According to rVV10, InYSe3 (P3m1, No. 156) has a ΔH_f of -1.2 eV/atom.

At the DFT-LDA level, NiAs-type aluminum arsenide (P6_3/mmc, No. 194) shows a cell volume per atom of 18 Å³ per atom. In experiments on AlAs (F-43m), the volume is 22.67 Å³/atom (diffraction).

According to DFT (PBEsol), a (110)-oriented AuMoV2 surface (P4/mmm, No. 123) (film thickness 6.6 Å) has a density of states within about 0.2 eV of the Fermi energy of 1.145 states/eV per atom.

At the HSE06 hybrid DFT level, P incorporated on the N sublattice (P_N) (site 1 of 2) in Sc5N4 (R-3m, No. 166) (doped with 6.25% phosphorus) shows a density of states within about 0.4 eV of the Fermi energy of 0.269 states/eV per atom.

According to r2SCAN+rVV10, Sn2Cu3Ni3 (Pmmm, No. 47) has a density of states within about 0.4 eV of the Fermi energy of 0.485 states/eV per atom.

According to DFT-LDA, P incorporated on the N sublattice (P_N) in ZnLa2N2 (I4/mmm, No. 139) (sublattice concentration 1/10) has a density of states within about 0.4 eV of the Fermi energy of 0.311 states/eV per atom.

According to HSE06 hybrid DFT, AgLi2NaI4 (Aem2, No. 39) has an incompressibility of 16 GPa.

According to DFT (PBEsol), the (100) surface of lutetium scandate (LuScO3) (Pnma, No. 62) (film thickness 11.3 Å) has an E_vac − E_VBM of 5.9 eV.

According to r2SCAN meta-GGA, the (110) surface of CsCl-type LaTl (Pm-3m) (11.1 Å film) has a mean nearest-neighbour distance of 3.420 Å, a slab thickness d between the centres of the outermost atoms of 8.686 Å and a closest atom–atom distance of 3.384 Å.

At the HSE06 hybrid DFT level, a (11-20)-oriented ordered Zr0.75Ti0.25As surface (P3m1, No. 156) (film thickness 5.6 Å) shows a density of states within about 0.2 eV of the Fermi energy of 0.349 states/eV per atom.

At the r2SCAN+D3(BJ) level, Pt3TeS3Se2 (P3m1, No. 156) shows a density of states within about 0.4 eV of the Fermi energy of 0.189 states/eV per atom.

According to DFT-LDA, the (110) surface of HfRhPdSn (F-43m) (9.2 Å film) has a density of states within about 0.2 eV of the Fermi energy of 0.674 states/eV per atom.

According to r2SCAN meta-GGA, Al incorporated on the Ga sublattice (Al_Ga) in GaMgCa6 (C2/m, No. 12) (sublattice concentration 1/4) has a density of states within about 0.4 eV of the Fermi energy of 0.793 states/eV per atom.

According to r2SCAN meta-GGA, the (110) surface of TiFe2Ga (Fm-3m) (4.1 Å film) has a total magnetic moment per atom of 0.7 μ_B/atom.

At the OFR2 level, a (10-11)-oriented Cu2YMg4 surface (R-3m, No. 166) (film thickness 8.1 Å) shows a density of states within about 0.2 eV of the Fermi energy of 0.602 states/eV per atom.

According to MACE-MPA-0 (machine-learned potential), a neutral Rh-on-P antisite in BaRh2P2 (I4/mmm) (25-atom cell, from the pure elements) has an E_f of 2.0 eV.

According to DFT (PBEsol), the (100) surface of Au4Ag3In2 (C2/m) (8.8 Å film) has a WF of 4.3 eV.

According to r2SCAN meta-GGA, Ge5S2Se2Te (R3m, No. 160) has a cell volume per atom of 24 Å³ per atom.

At the OFR2 level, Be incorporated on the Ni sublattice (Be_Ni) in β1-trinickel silicide (sublattice concentration 1/24) shows a density of states within about 0.4 eV of the Fermi energy of 0.470 states/eV per atom.

At the MACE-MPA-0 (machine-learned potential) level, a neutral O self-interstitial (O_i) in Ir2BaO6 (P-31m, No. 162) (27-site supercell, all Δμ = 0 relative to the elemental phases) shows an E_f of 0.3 eV.

At the HSE06 hybrid DFT level, a neutral missing Ti atom (v_Ti) in Nb3Ti3Ge2Si (P31m, No. 157) (27-site supercell) shows a density of states within about 0.4 eV of the Fermi energy of 0.284 states/eV per atom.

According to rev-vdW-DF2, ZnSnTe2 (Pmmn, No. 59) (remark: doubtful) has a density of states within about 0.4 eV of the Fermi energy of 0.138 states/eV per atom.

At the DFT (PBEsol) level, a substitutional W dopant (W_Zr) in face-centered cubic zirconium (sublattice concentration 1/27) shows a ΔE_sub of 1.3 eV.

At the r2SCAN meta-GGA level, S incorporated on the P sublattice (S_P) (next to 4 Ga) in Ga4In2P5As (R3, No. 146) (sublattice concentration 1/10) shows a calculated largest eigenvalue gap in the neighborhood of the Fermi level of 0.911 eV and a calculated electronic gap between occupied and empty levels of 0.000 eV.

At the PET-OMat-S (machine-learned potential) level, Cr substituting for Cu (site 2 of 2) in Cu2ZnGeTe4 (I-4) (1 in 8) shows a ΔE_sub of 0.8 eV.

At the rev-vdW-DF2 level, a (10-10) surface slab of Ga3Pt2Sc3 (thickness: approx. 12 Å, indexing: ordered cell) shows a WF of 3.8 eV.

At the rMS-RPBEl level, TaRhCu3Ni (R3m) shows a cell volume per atom of 12 Å³ per atom.

At the HSE06 hybrid DFT level, a neutral missing Ni atom (v_Ni) in cubic rubidium nickel fluoride (30-site supercell) (remark: doubtful: a hybrid seldom loses a moment, so this one has probably kept a false state from its start) shows a calculated largest eigenvalue gap in the neighborhood of the Fermi level of 2.835 eV, a calculated electronic gap between occupied and empty levels of 0.000 eV, a total spin moment per cell of 0.000 μB and a largest atomic spin magnetic moment of 1.763 μB.

At the HSE06 hybrid DFT level, the (100) surface of Hf6C3N2O (C2/m) (6.8 Å film) shows a calculated band gap of 0.0 eV.

According to HSE06 hybrid DFT, the (001) surface of barium orthogermanate (Ba2GeO4) (I4/mmm, No. 139) (film thickness 6.5 Å) has a calculated lowest direct bandgap of 3.199 eV.

At the SCAN level, a (100)-oriented Al2Ru surface (Fddd, No. 70) (film thickness 10.6 Å) (remark: doubtful: it includes the strain energy of another functional's geometry) shows an E_surf of 2.6 J m-2.

According to HISS, a (010)-oriented ordered Mg0.5Cd0.5S surface (Pmc2_1, No. 26) (film thickness 7.0 Å) has a CBM depth below vacuum of 3.5 eV.